| Formula | Symmetry | System | observed | Method | Remark | Result |
|---|---|---|---|---|---|---|
| K2RbOCl | P4/mbm | - | - | SevenNet-l3i5 (machine-learned potential) | - | min. optical phonon freq. at Γ (imag. as negative) 35.53 cm⁻¹ |
| MoV4 | R-3m | at p = 16 GPa | - | PET-OMAD-S (machine-learned potential) | - | min. optical phonon freq. at Γ (imag. as negative) 189.8 cm⁻¹ |
| beta-Si3N4 | - | - | thermal conductivity = 29 W/(m K) (ceramic, hot-pressed sintered body), thermal conductivity = 69 W/(m K) (in the basal plane, 300 K), thermal conductivity = 180 W/(m K) (β, single crystal, along c, single grain within a sintered ceramic, thermoreflectance microscopy) | PBEsol | - | min. optical phonon freq. at Γ (imag. as negative) 173.9 cm⁻¹; Tr(κL)/3 at 300 K 155.1 W/mK; κ_lat ⊥ c at 300 K 104.9 W/mK; lattice thermal conductivity in the c direction at 300 K 255.6 W/mK; orientation-averaged phonon thermal conductivity at 300 K for isotopically pure material 161.8 W/mK |
| WMoS3Se | P3m1 | +3.6% uniaxial strain along [0001], other dimensions held | - | GFN1-xTB (tight binding) | doubtful: it relaxed to a cell whose proportions differ from the given one's by over 8% | min. optical phonon freq. at Γ (imag. as negative) 16.57 cm⁻¹ |
| HfTe2 | R-3m | - | - | LDA | - | min. optical phonon freq. at Γ (imag. as negative) 104.1 cm⁻¹ |
| Ti3Rh | Pm-3n | - | - | PBEsol | - | min. optical phonon freq. at Γ (imag. as negative) 111.8 cm⁻¹ |
| Zn2RbBO3Br2 | R32 | - | - | LDA | - | min. optical phonon freq. at Γ (imag. as negative) 30.07 cm⁻¹ |
| WPt2Ni | Pmmm | - | - | PET-OMat-S (machine-learned potential) | - | min. optical phonon freq. at Γ (imag. as negative) 90.71 cm⁻¹ |
| BiZrLaO6 | P312 | same cell size and shape as LaZrSbO6 | - | r2SCAN | - | min. optical phonon freq. at Γ (imag. as negative) 68.34 cm⁻¹; mean high-frequency relative permittivity 4.375; isotropically averaged refractive index n(λ → ∞) 2.092; birefringence (ne − no) -0.195 |
| Sn3GeS2Se6 | P3m1 | -2.4% [1-100] uniaxial strain | - | r2SCAN+D3(BJ) | - | min. optical phonon freq. at Γ (imag. as negative) 15.06 cm⁻¹ |
| zincblende Si0.5Ge0.5 | - | +1.2% [001] uniaxial strain | - | LDA | - | min. optical phonon freq. at Γ (imag. as negative) 408.9 cm⁻¹ |
| AgSn2 | R-3m | - | - | PBEsol | - | min. optical phonon freq. at Γ (imag. as negative) 87.53 cm⁻¹ |
| WNbSe2Te2 | P-6m2 | - | - | r2SCAN+rVV10 | - | min. optical phonon freq. at Γ (imag. as negative) 21.09 cm⁻¹ |
| Sr3Ga2SnSi | Imm2 | +0.75% shear strain between [001] and [100] | - | r2SCAN | - | min. optical phonon freq. at Γ (imag. as negative) 58.73 cm⁻¹ |
| wolframite TaInO4 | P2/c | +1% [010] uniaxial strain | - | PBEsol | - | min. optical phonon freq. at Γ (imag. as negative) 104.4 cm⁻¹; mean high-frequency relative permittivity 4.954; isotropically averaged refractive index n(λ → ∞) 2.226 |
| Al2GaP3 | I-4m2 | under biaxial strain of +2% in the (001) plane | - | PBEsol | - | min. optical phonon freq. at Γ (imag. as negative) 108.8 cm⁻¹; Tr(κL)/3 at 300 K 36.91 W/mK; κ_lat ⊥ c at 300 K 41.82 W/mK; orientation-averaged phonon thermal conductivity at 300 K for isotopically pure material 37.66 W/mK |